## Na<sub>2</sub>SiP<sub>2</sub> (No. 72)
r2SCAN+rVV10 results
formation energy: -0.51 eV/atom

## GeOsS (Pmn21)
r2SCAN results
formation energy: -0.30 eV/atom

## NaZr<sub>2</sub>N<sub>3</sub> (No. 71)
r2SCAN results
formation energy: -1.56 eV/atom

## tetradymite-type Bi<sub>2</sub>Te<sub>2</sub>Se (No. 166)
r2SCAN+D4 results
formation energy: -0.35 eV/atom
experiment: formation enthalpy = -102 kJ/mol (at 298 K, by electromotive force measurements)

## CaHgOBr2 (C2/m)
r2SCAN results
formation energy: -1.62 eV/atom

## BaMgSbAs (No. 139)
r2SCAN+rVV10 results
formation energy: -1.05 eV/atom

## hydrogen chloride (No. 146)
r2SCAN+rVV10 results
formation energy: -0.61 eV/atom

## LiCaGe<sub>2</sub> (No. 62)
r2SCAN+rVV10 results
formation energy: -0.59 eV/atom